DFT results

compound	symmetry	system	method	remark	result	observed
In2Al4PSb5	Cm, No. 8	under biaxial strain of -3.6% in the (001) plane, other dimensions fixed	PBEsol	-	theoretical min. direct gap 0.463 eV	-
arsenopyrite-type FeAsSe	-	-	HSE06	-	volume 15 Å^3/atom	-
Mg2CdHgTe4	I-4, No. 82	-	WC	-	direction-averaged hole mass m_h (harmonic mean) 0.252 m₀	-
RuNi12Ga3	P4/mmm	-	PBEsol	-	theoretical VBM–CBM gap 0.0 eV	-
C8H7BrO2	P-1, No. 2	under 6 GPa	LDA	doubtful	direction-averaged hole mass m_h (harmonic mean) 1.937 m₀	-
K3BrI2	Imm2, No. 44	-	PET-OMat-S (machine-learned potential)	without LO-TO splitting	ω_max(Γ) 115 cm⁻¹	-
PtMo2Se2Te4	P-6m2, No. 187	-	r²SCAN+rVV10	-	volume 25 Å^3/atom	-
GeSi7C2	Imm2	-	PET-OMat-S (machine-learned potential)	without LO-TO splitting	ω_max(Γ) 698 cm⁻¹	-
Co4RuNiAl2	Cmmm, No. 65	-	r²SCAN-L	-	net spin moment 0.6 μB per atom	-
Sn3Ge3S2Te4	Pm, No. 6	-	MACE-MPA-0 (machine-learned potential)	-	lowest zone-center optical phonon frequency (negative if imaginary) 13.56 cm⁻¹	-
MgFePd6	I4mm, No. 107	-	PET-OMat-S (machine-learned potential)	-	bulk modulus K 137 GPa	-
ordered Hf0.5Ti1.5N	P4mm, No. 99	-	PBEsol	-	C33 295.8 GPa; C44 116.6 GPa; ν_VRH 0.253; polycrystalline longitudinal elastic wave velocity v_l 6.840 km/s; transverse elastic wave velocity in the polycrystal 3.936 km/s; elastic Debye temperature θ_D 556.5 K	-
ZrNbMo2Cr4C4	I4mm, No. 107	under 5 GPa	HSE06	-	volume 11 Å^3/atom	-
PdTl2F6	P-3m1	-	PBEsol	-	direction-averaged hole mass m_h (harmonic mean) 1.527 m₀	-
Pd3Pt2Ni3	R3m, No. 160	in the ferromagnetic phase	PBEsol	-	theoretical VBM–CBM gap 0.0 eV	-
Zn2In2S5	R3m, No. 160	(11-20) plane strained biaxially by -2.25%	rev-vdW-DF2	-	volume 22 Å^3/atom	unstrained Zn2In2S5 (R3m): volume = 22.00 Å³/atom (diffraction)